Simulation summary

formula	space group	case	theory	cell volume per atom [Å3/atom]	lab value
Zn3Cu	P63/mmc, #194	-	WC	13	-
RhIn2	P4/mmm, #123	-	AM05	21	-
ordered CdS0.25Se0.75	R3m, #160	ε_biax = +1% in the (0001) plane	HISS	28	-
ZrNbSb	I4/mmm, #139	ε_biax = -2% in the (100) plane	r²SCAN	21	-
Ti2Ru3RhAl2	P4/mmm, #123	-	HSE06	14	-
zinc-blende CdS	-	ε_biax = +0.5% in the (110) plane	WC	25	unstrained CdS (F-43m): volume 24.81 Å³/atom (diffraction)
CsRb2Au3P2	R-3m, #166	-	SCAN	30	-
In2YSi2	I4/mmm, #139	-	PET-MAD-S 1.6 (machine-learned potential)	22	-
SnGe2	P-3m1	-1% biaxial strain in the (0001) plane	PET-OMat-S (machine-learned potential)	28	-
HfMoGe	Pnma, #62	under uniaxial strain of +1.5% in the [010] direction	r2SCAN+D3(BJ)	17	-
MgSc2ZrO	P4/mmm, #123	-	PBEsol	17	-
CoPb2	I4/mcm	-	r²SCAN	21	-
MgSnAsSb	R3m, #160	-	SevenNet-l3i5 (machine-learned potential)	32	-
YScRuAg	P4mm, #99	-	r2SCAN+SOC	20	-
CaCuSn	P4/nmm, #129	-	PBEsol	23	-
ordered Sr0.5Ca0.5Ag	Amm2, #38	-	LDA	27	-